PET-MAD-S 1.6 (machine-learned potential) predicts that rock-salt zirconium carbide [Fm-3m] (uniaxial strain ∥ [001]: +4.5%, transverse dimensions constant) has a frequency of the lowest Γ-point optical mode (negative values denote imaginary frequencies) of 273.8 cm^-1.

PBE gives Sn₂AuAgNi₄ [P4/mmm] ((001) in-plane biaxial strain of -1.5%) an ε⊥ (normal to the (001) plane) of 2.872 %.

PBE gives Al₂PAs [P3m1] a static dielectric constant of 11.0.

PBE gives cupric oxide (CuO) [P4₂/mmc] ((001) in-plane biaxial strain of -1.5%) a cell length a of 2.908 Å, a lattice parameter c of 5.217 Å, a density of 5.987 g cm⁻³, a nearest-neighbor distance averaged over all atoms of 1.953 Å, a shortest bond length from Cu to its first coordination sphere of 1.953 Å and a distance from Cu to its farthest first-shell neighbor of 1.953 Å. In the lab, unstrained CuO (monoclinic, C2/c) shows a density of 6.4 g/cm³ (298 K).

GFN1-xTB (tight binding) predicts that 2H-WSSe ((0001) in-plane biaxial strain of +1%) has an atomic volume of 18.1 A^3/atom.

r²SCAN predicts that thallium bismuth telluride (TlBiTe₂) [R-3m] has a calculated minimum direct energy gap of 0.657 eV.

revPBE gives MoW₅N₆ [P-6m2] ((0001) in-plane biaxial strain of +1.5%, no out-of-plane cell relaxation) a DOS within ~0.4 eV of EF of 0.567 states/eV per atom.

r²SCAN+D3(BJ) gives Sn₂Au₇Rb₄ [R-3m] a DOS within ~0.4 eV of EF of 0.247 states/eV per atom.

HSE06@PBE gives GaIn₃P₄ [Cm] ((001) in-plane biaxial strain of +1.5%) a calculated band gap Eg of 1.00 eV. Experimentally, In0.75Ga0.25P (P63mc) has a band gap of 1.6 eV (nanostructure, 10 K, photoluminescence assigned to band-to-band emission).

PBEsol predicts that MgNaHBr₂ [Pmmm] (pressurized to 1.5 GPa) has a distance from H to its farthest first-shell neighbor of 1.830 Å and a ΔV/V0 of -4.205 %.

PBEsol predicts that NiPdSi₂ [P2₁] (-2.25% strain applied along the [001] axis) has a DOS within ~0.2 eV of EF of 0.319 states/eV per atom and an E(ε) − E(0) of 1.509 meV per atom.

PET-OMat-S+D3(BJ) (machine-learned potential) predicts that GaInSe₂ [R3m] has an atomic volume of 26.9 A^3/atom.

PBE predicts that Al₂TiYO₆ [I-42m] (remark: doubtful) has an average distance from the Ti site to its 4 nearest neighbors of 2.131 Å.

PBE predicts that Mo4GaTe8 [F-43m] (-1% biaxial strain in the (001) plane) (remark: doubtful: the average over energy may be far from the value at the Fermi level itself, and can even change the other way) has a DOS within ~0.4 eV of EF of 0.388 states/eV per atom and a spin polarization ratio near the Fermi energy of -23.87 %.

LDA predicts that platinum diarsenide (PtAs₂) [P-3m1] (remark: doubtful: it includes the strain energy of another functional's geometry) has an E_form of -0.17 eV per atom. Experiment gives PtAs2 (Pa-3) a formation enthalpy of -175.7 kJ/mol (powder, 298 K, torsion effusion decomposition pressures).

BLYP gives PbCd₃S₄ [Cmmm] (remark: doubtful: it includes the strain energy of another functional's geometry) an E_form of -0.52 eV per atom.

PBE gives VTaO₅ [Pm] a shortest bond length from Ta to its first coordination sphere of 1.907 Å and a distance from Ta to its farthest first-shell neighbor of 2.163 Å.

PBE gives GaInN₂ [P3m1] ((10-10) in-plane biaxial strain of +0.5%) (remark: without LO-TO splitting) an ω_max(Γ) of 613 cm^-1.

PBE predicts that GaRu [Pm-3m] (fixed CoGa cell) has a nearest-neighbor distance averaged over all atoms of 2.497 Å and an average distance from the Ru site to its 8 nearest neighbors of 2.497 Å.

r²SCAN predicts that SbNbO₄ [P2₁/c] has a calculated band gap Eg of 2.57 eV. When SbNbO4 (Pna21) is measured, the band gap is 3.1 eV (powder, diffuse reflectance).

EAM (force field) predicts that Fe₉Ni [P-6m2] has a Voigt–Reuss–Hill shear modulus of 28.51 GPa, a Young's modulus (Voigt–Reuss–Hill average) of 78.76 GPa, a second-order elastic constant C11 of 156.2 GPa, a second-order elastic constant C12 of 128.3 GPa, a second-order elastic constant C13 of 51.96 GPa and a second-order elastic constant C33 of 218.1 GPa.

PBE+U predicts that Sr4RhMnO8 [P4/mmm] has a cell length a of 3.899 Å and a lattice parameter c of 12.66 Å.

PBE+D3(BJ) gives Bi₄P₃Cl₃ [C2/m] a DOS within ~0.2 eV of EF of 0.290 states/eV per atom.

PET-OMAD-S (machine-learned potential) gives GaAl4Sb5 [R3m] (+1.5% biaxial strain in the (0001) plane) an E(ε) − E(0) of 4.476 meV per atom and an average in-plane stress (tensile positive) of 1.632 GPa.